DFT results

formula	symmetry	system	theory	remark	magnetic moment [μB/atom]	experimental value
MnCrGaO4	Imma	-	PBE+U	-	1.14	-
gadolinium arsenide (GdAs)	No. 225	-	PBE	-	3.51	-
Mo3Fe3SnGe	No. 6	-	r2SCAN	-	0.91	-
Fe5Ni	No. 12	+2.4% uniaxial strain along [010]	PBEsol	-	2.19	-
AuFeC2O6	No. 148	-	WC	not the ground state	0.48	-
CsMn2P2	I4/mmm	-1.6% biaxial strain in the (001) plane	PW91	-	0.70	-
Ba3V2IrO9	No. 194	-	r2SCAN	-	0.00	-
CoNiCuAl	No. 99	on the lattice of PtNiCuAl	SCAN	-	0.47	-
Na3Li4VO6	No. 146	-	r2SCAN	-	0.00	-
Heusler MnNi2Ge	Fm-3m	at 5 GPa	SCAN	-	1.06	-
InVNAs	No. 156	-	r2SCAN	-	0.29	-
CaMnBi2	No. 129	-	r2SCAN	not the ground state	1.09	-
KMnSe2O8	No. 2	-	PBE+U	-	0.33	-
WCrCN	No. 119	at 6 GPa	PBEsol	-	0.45	-
L10 PdFe	P4/mmm	-	r2SCAN	-	1.75	Fe0.5Pd0.5 (alloy, Fm-3m): saturation moment per atom 1.604 μB
manganese monosilicide (MnSi)	No. 194	started as NiAs type	optB88-vdW	-	0.07	MnSi (P213): saturation moment per atom 0.2 μB (below Curie temperature)
La2NiTiO6	P4/mmm	on the lattice of La2NiHfO6	PBE	-	0.13	-
Ni2HfTiO6	No. 146	+1.6% biaxial strain in the (0001) plane, other dimensions held	r2SCAN	-	0.40	-
NiHgF3	No. 221	-	HSE06	-	0.54	-
Mn2TiSnO6	No. 146	-	r2SCAN	-	0.00	-
MnBi2S4	R-3m	-	LDA	-	0.71	-
BaCo2As2	I4/mmm	+4.5% biaxial strain in the (001) plane, other dimensions held	PBEsol	-	0.21	-
CoFe	Pm-3m	-	r2SCAN	-	2.42	saturation moment per atom 2.5 μB (ordered CsCl type, 298 K, atomically ordered, approximate value)
CoAgAl2	No. 123	spins ferromagnetic	PBEsol	-	0.12	-